TaTiCo10 (Pmmm, #47) by GGA-PBEsol → volume 11.1 Å³/atom
HfTaW2C4 (C2/m, #12), biaxially strained by +1.6% in the (001) plane by r²SCAN → volume 11.3 Å³/atom
PdNb2Se6 (C2/m, #12) by r2SCAN+D3(BJ) → volume 21.8 Å³/atom
LaAuO2 (Pnnm, #58) by CHGNet 0.3.0 (machine-learned potential) → volume 18.2 Å³/atom
3C-SiC (F-43m) by GGA-PBEsol → volume 10.3 Å³/atom; vs measured: volume = 10.35 Å³/atom (diffraction)
IrCuAl2 (Cmme, #67), P = 1.5 GPa by r²SCAN → volume 13.2 Å³/atom
NiRh2Al3 (P-3m1) by r²SCAN → volume 12.8 Å³/atom
Co3RuAl2 (Cm) by HISS (remark: doubtful: the cell isn't fully relaxed) → volume 13.1 Å³/atom
C6H12O2 (P-1, #2) by HSE06+D3(BJ) → volume 8.6 Å³/atom; vs measured: volume = 8.85 Å³/atom (150 K, diffraction)
Hf5Zr3Pt2Cu2 (Cm), at 1.5 GPa by r²SCAN → volume 19.0 Å³/atom
BaAuBi (P63/mmc) by GGA-PBEsol → volume 31.9 Å³/atom; vs measured: volume = 31.84 Å³/atom (diffraction)
K2TiN2 (P-3m1, #164), biaxially strained by -1.2% in the (0001) plane by rev-vdW-DF2 → volume 17.8 Å³/atom